Computed values

## ordered Sn0.5Si0.5O2 (I-4), at 2.5 GPa
HSE06 results
volume: 16.6 Å³/atom

## BiLi2Rb (Fm-3m)
HSE06 results
density: 4.817 g/cm³
mean distance to the nearest neighbour: 3.256 Å
lattice constant a: 7.520 Å
mean distance from the Li site to its 8 nearest neighbours: 3.256 Å

## CuAsS (P-3m1)
HSE06 results
remark: without LO-TO splitting
top optical phonon: 451 cm-1

## SnSc2 (P63/mmc)
PET-OMat-S (machine-learned potential) results
lowest optical phonon at the zone centre (negative if imaginary): 67.02 cm⁻¹

## NaLi2N9 (C2/m)
r2SCAN results
highest zone-centre vibration of the computed cell: 2206 cm⁻¹
energy of mixing from NaN3 and LiN3 in the R-3m structure: 7.657 meV/atom

## BiCuNa2 (Cmcm)
PET-MAD-S 1.6 (machine-learned potential) results
lowest optical phonon at the zone centre (negative if imaginary): 38.00 cm⁻¹

## AlB3Sb4 (Cm)
r2SCAN results
energy of formation: 0.31 eV/atom

## ZrAg3NaSe4 (P-43m), +2% biaxial strain in the (111) plane
r2SCAN+D3(BJ)-ATM results
mean electronic relative permittivity: 5.185
long-wavelength refractive index (mean over directions): 2.277

## CrPrO3 (R-3c)
PBEsol+SOC results
density of states within about 0.2 eV of the Fermi level: 1.542 states/eV per atom
largest spin moment on one atom: 2.650 μB
largest orbital moment on one atom, in size: 1.417 μB
observed: CrPrO3 (Pnma): ordered moment = 2.46 μB (for Cr, 4.2 K)

## Hf3Ba4O10 (I4/mmm), +2.25% shear strain between [100] and [001]
r2SCAN results
lowest optical phonon at the zone centre (negative if imaginary): 51.95 cm⁻¹

## Zn5SeTe4 (R3m)
r2SCAN results
mean electron mass: 0.14 m_e

## L12 AlCu3
PET-OMAD-S (machine-learned potential) results
remark: without LO-TO splitting
top optical phonon: 289 cm-1

## ordered SiS1.5Se0.5 (P1)
rVV10 results
remark: doubtful: it relaxed to a cell whose proportions differ from the given one's by over 8%
volume: 25.4 Å³/atom

## Cd2BeSe3 (P3m1)
MS0 results
volume: 24.8 Å³/atom

## In2CaO4 (Fd-3m)
HSE06 results
volume: 14.3 Å³/atom

## ilmenite SnCdO3
PBEsol results
shear modulus (Hill average): 45.42 GPa
Young's modulus (Hill average): 123.3 GPa
elastic constant C11: 259.5 GPa
elastic constant C12: 138.0 GPa
elastic constant C13: 95.24 GPa
elastic constant C33: 171.6 GPa

## BaPd2Au (R-3m)
PET-OMAD-S (machine-learned potential) results
elastic constant C44: 6.33 GPa
Poisson's ratio (Hill average): 0.318

## HfCuSn (F-43m)
HSE06 results
lowest optical phonon at the zone centre (negative if imaginary): 158.2 cm⁻¹

## Zr2CS (R3m)
PBEsol results
volume: 15.0 Å³/atom
observed: Zr2CS (P63/mmc): volume = 15.12 Å³/atom (diffraction)

## PdYP (P63/mmc), +2% biaxial strain in the (0001) plane
LDA results
remark: doubtful: the average over energy may be far from the value at the Fermi level itself, and can even change the other way
density of states within about 0.2 eV of the Fermi level: 0.355 states/eV per atom

## Zn8Hg (I4/mmm)
r2SCAN results
density of states within about 0.2 eV of the Fermi level: 0.306 states/eV per atom

## Al2Ga2P3N (P3m1)
SevenNet-0 (machine-learned potential) results
lowest optical phonon at the zone centre (negative if imaginary): 63.41 cm⁻¹

## La2SeSHF (P3m1), 1 + 1 superlattice
PBEsol results
static permittivity: 16.7

## Zn2WO4 (C2/c)
r2SCAN results
energy of formation: -1.76 eV/atom